First-principles data

PbSn2S3 [P-3m1]; N12; volume 24.7 Å³ per atom
Ba3Se2Te [P-3m1]; DFT-LDA; volume 36.3 Å³ per atom
Mo5Ti [Cmmm]; r2SCAN+rVV10; volume 15.5 Å³ per atom
TlCs4Cl5 [I4], ε_[100] = -1.2%, uniaxial; r2SCAN+SOC; volume 40.8 Å³ per atom
CaGa2S2Te2 [C2]; GGA-PBEsol; volume 28.1 Å³ per atom
PdRhBa2 [R3m], ε_[1-100] = +2.25%, uniaxial; SCAN+rVV10; volume 37.0 Å³ per atom
CuNi [P-6m2]; SCAN; volume 10.7 Å³ per atom
InZn3ScO6 [R3m]; rev-vdW-DF2; volume 12.7 Å³ per atom
SnCdCu2Se3S [Cm]; MACE-MPA-0 (machine-learned potential); volume 24.4 Å³ per atom
Ga4NP2As [Pmm2]; r2SCAN meta-GGA; volume 18.2 Å³ per atom
IrBaCsH6 [F-43m]; rev-vdW-DF2; volume 16.3 Å³ per atom
L12 Rh3V; optB88-vdW; volume 13.7 Å³ per atom [expt.: volume = 13.66 Å³/atom (diffraction)]
Sc2FeCuCo4C2 [I4/mmm], at 4 GPa; HSE06 hybrid DFT; volume 10.7 Å³ per atom
Zr3TiAg4In4 [P-43m]; SG4; volume 21.6 Å³ per atom
YInSc2N4 [P2/m]; GGA-PBEsol; volume 12.3 Å³ per atom
PbSn3Si2 [Imm2], +1.2% biaxial strain parallel to (100); r2SCAN meta-GGA; volume 31.2 Å³ per atom
Zn5S2SeTe2 [C2/m]; r2SCAN+rVV10; volume 19.7 Å³ per atom
MoWNbTa [I4/mmm], -1.5% biaxial strain parallel to (001); GGA-PBEsol; volume 16.1 Å³ per atom
Bi2AuHgAs2 [Pm]; r2SCAN meta-GGA; volume 25.9 Å³ per atom
antifluorite Mg2Ge [Fm-3m]; GGA-PBEsol; volume 21.5 Å³ per atom
Ta2Nb [Fd-3m]; SCAN; volume 18.5 Å³ per atom
Al2In3AsN2P2 [Cm]; r2SCAN+D3(BJ)-ATM; volume 19.0 Å³ per atom
In2Sr [P4/nmm]; r2SCAN+D3(BJ); volume 30.7 Å³ per atom
ZnNb4GeC2 [P-6m2]; PET-OMat-S (machine-learned potential); volume 14.7 Å³ per atom
InNaS2 [P-3m1]; SOGGA11; volume 22.1 Å³ per atom [expt.: InNaS2 (R-3m): volume = 20.76 Å³/atom (diffraction)]
In2Al3As4P [R3m]; GGA-PBEsol; volume 24.3 Å³ per atom
Ga2Al3P3Se3 [Pmm2]; DFT-LDA; volume 21.7 Å³ per atom
MgCaSrTeO6 [Cm]; r2SCAN meta-GGA; volume 12.1 Å³ per atom
YGaSe2 [Pm]; GGA-PBEsol; volume 21.4 Å³ per atom
Ru3NbTaLa [I4/mmm]; GGA-PBEsol; volume 17.5 Å³ per atom
Ga5In3Se5S3 [P3m1], +0.75% biaxial strain parallel to (0001); rVV10; volume 26.4 Å³ per atom
MoNbN [P4/nmm]; vdW-DF3-opt2; volume 12.4 Å³ per atom